First-principles data

[DFT (r2SCAN)] MgNbN2 in P63/mmc, neutral N vacancy, N-rich: E_form = 2.78 eV
[DFT (r2SCAN)] In₂MgSe₄ in #166: high-frequency dielectric constant ε∞ (r2SCAN) = 6.34
[DFT (r2SCAN)] IrCo₂ in #8: mass density = 14.10 g/cm^3, cohesive energy per atom = 5.47 eV per atom, D(EF) = 0.78 per eV per atom
[DFT (r2SCAN)] Ta₅HfC₄ in #12: mass density = 14.31 g/cm^3, E_compound − E_competing phases = 107 meV per atom, cohesive energy per atom = 8.34 eV per atom, D(EF) = 0.27 per eV per atom
[DFT-LDA] B2 OsSi: magnetization M = 0.00 μB/atom
[hybrid DFT (HSE06)] AlGaCu₂Te₄ in #121: calculated bandgap = 1.08 eV [observed: AlGaCu2Te4 (alloy, I-42d): band gap = 1.42 eV (nanostructure)]
[DFT (r2SCAN)] Ir₃Y₂Si₅ in #72: shear modulus = 73 GPa, modulus of elasticity = 193 GPa
[DFT (r2SCAN)] In₈FeCd₇Cs₈F₄₈ in #8: K0 = 35 GPa